crystal; space group; case; functional; remark; result; expt.
2H-WSe2; P6_3/mmc; As replacing Se; a hydrogen-like model (on r2SCAN+rVV10's band mass); a hydrogen-like estimate; "acceptor ionisation energy (EA − EV) 0.09 eV; depth of the defect's deepest level from the nearer band edge 0.09 eV"; -
Ta11Al4(011) slab; P2/m; -; r2SCAN; -; γ_surf 2.57 J/m^2; -
K2Mo3O10(110) slab; C2/c; -; r2SCAN; -; IP 7.35 eV; -
SrIn2Te2Se2; F222; -; r2SCAN+rVV10; -; calculated bandgap 1.71 eV; -
ZnZrNb2O8; C2/c; -; r2SCAN; -; "weighted surface energy γ̄ (Wulff shape) 0.95 J/m^2; largest {hkl} Wulff area fraction 32 %; ECS flatness 1.6; degree of elongation of the equilibrium particle shape 1.361; sphericity (Wulff construction) 0.87; nanoparticle formation energy (size 5 nm) -2.826 eV per atom"; -
Cu2CdGeTe2Se2; Fmm2; -; r2SCAN+rVV10; -; K0 60 GPa; -
KHo2CuSe4; Cmcm; (130) surface; r2SCAN+rVV10; 4f levels left out; IP 4.55 eV; -
Zr6P2O(20-3) slab; C2/m; -; r2SCAN; -; γ_surf 1.84 J/m^2; -
BaRh5As3; Cmcm; -; r2SCAN; -; "modulus of rigidity (G) 58 GPa; elastic modulus (E) 155 GPa"; -
TaW7(211) slab; Im-3m; slab: large; RPBE; -; RPBE Ead(CO) -1.739 eV; -
Sr3Al2O6; P1; -; r2SCAN; -; V/N 15.5 Å³/atom; -
HfCu2P2(0001) slab; P-3m1; -; r2SCAN; -; γ_surf 0.70 J/m^2; -
Ag2Ta4O11; R-3c; -; HSE06; -; calculated bandgap 4.13 eV; band gap = 3.9 eV (powder)
WRu7; P-6m2; -; r2SCAN; -; "modulus of rigidity (G) 198 GPa; elastic modulus (E) 496 GPa"; -
chalcopyrite CuInTe2; -; -; r2SCAN+rVV10; -; "degree of elongation of the equilibrium particle shape 1.12; ECS flatness 1; largest {hkl} Wulff area fraction 52 %; weighted surface energy γ̄ (Wulff shape) 0.50 J/m^2; nanoparticle formation energy (size 5 nm) -0.212 eV per atom; sphericity (Wulff construction) 0.92"; -
Sr2(CN2)Cl2; C2/m; -; r2SCAN+rVV10; -; K0 49 GPa; -
La12VSb3O28; C2/m; no spin; r2SCANh; -; V/N 14.7 Å³/atom; -
MgCN2; I-42d; -; r2SCAN; -; formation energy from the elements -0.66 eV per atom; MgCN2 (R-3m): formation enthalpy = -61 kcal/mol (298 K)
Ti3N2; R-3c; -; r2SCAN; −2.13 eV on another face; ΔE_CO* (r2SCAN) -4.052 eV; -
Ho2Rh3Ga5; Ibam; neutral Ga vacancy, Ga-rich; r2SCAN; -; formation enthalpy 2.30 eV; -
Ni3Si; Pm-3m; -; r2SCAN; -; "density 8.15 g/cm3; E_hull (compound itself excluded from the hull) -19 meV per atom; cohesion energy 5.09 eV per atom; density of states at the Fermi level 0.51 per eV per atom"; density = 7.91 g/cm³ (X-ray)
Mo2Ga2C(0001) slab; P6_3/mmc; -; RPBE; -; "RPBE-calculated oxygen adsorption energy ΔE_O* -0.39 eV; RPBE-calculated carbon adsorption energy ΔE_C* 2.39 eV; difference in energy of adsorption (C minus O) at the GGA-RPBE level 2.78 eV"; -
Ti3CBi; Pm-3m; -; r2SCAN+rVV10; -; formation energy from the elements -0.47 eV per atom; -
La2Ni4ZnSi3; P-4m2; -; r2SCAN; -; formation energy from the elements -0.68 eV per atom; -